When NiRh4Si2 (R-3m) is calculated with HSE, the compression modulus is 245 GPa.
We ran r²SCAN+D3(BJ)-ATM on 6R-TaSe2 and found that its average volume per atom is 22.1 Å³ per atom. Experiment gives TaSe2 (P63/mmc) a volume of 21.75 Å³/atom (diffraction).
We ran GGA-PBEsol on Pd2B (Pnnm) (-0.8% uniaxial strain along [010]) and found that its density of states within about 0.2 eV of the Fermi energy is 0.270 states/eV per atom, its ΔE vs. the undeformed cell is 0.243 meV atom⁻¹ and its σ (uniaxial, tension positive) is -0.650 GPa.
When CuLu3GeS7 (P6_3) is calculated with HSE, the theoretical VBM–CBM gap is 2.75 eV.
We ran HSE06+D3(BJ) on C8H6Se2 (P2_1/c) (at 3 GPa) and found that its theoretical VBM–CBM gap is 2.90 eV.
When Mo2ZrO8 (P-3m1) (+1% uniaxial strain along [11-20]) is calculated with rev-vdW-DF2 (remark: doubtful: the cells may differ in a second way, such as a distortion that only some of them made, so their differences needn't come from the stated change), the theoretical minimum direct band gap is 3.086 eV.
We ran GGA-PBEsol on YFeCd5 (P4/mmm) (remark: not the ground state) and found that its v_L (polycrystal) is 3.692 km s⁻¹, its transverse acoustic velocity v_T in polycrystalline form is 1.927 km s⁻¹ and its Debye temperature from elastic constants is 231.1 K.
We ran SCAN+rVV10 on Ir3Fe (Cmcm) and found that its net magnetic moment μ is 0.00 μ_B/atom.
When a free-standing 2D crystal of GeSeTe (-0.5% biaxial strain in its plane) is calculated with MS2 (remark: doubtful), the E_vac − E_F is 5.10 eV.
When K2CaPbI6 (Fm-3m) is calculated with GGA-PBEsol, the lowest Γ-point phonon frequency excluding acoustic modes (imaginary reported as negative) is -47.73 cm^-1, the orientationally averaged electronic relative permittivity ε_r,∞ is 4.014, the strong optical absorption onset E_onset at 10 μm⁻¹ is 3.224 eV, the reflectance R at λ = 589 nm is 15.68 %, the 589 nm refractive index is 2.311 and the 589 nm extinction coefficient is 0.000.
We ran r²SCAN on a free-standing 2D crystal of Sn3TiSe8 (+0.75% uniaxial strain in its plane, at right angles to a shortest lattice vector) and found that its VBM depth below vacuum is 6.05 eV.
We ran HSE on AuUC2 (P4/nmm) and found that its theoretical VBM–CBM gap is 0.00 eV.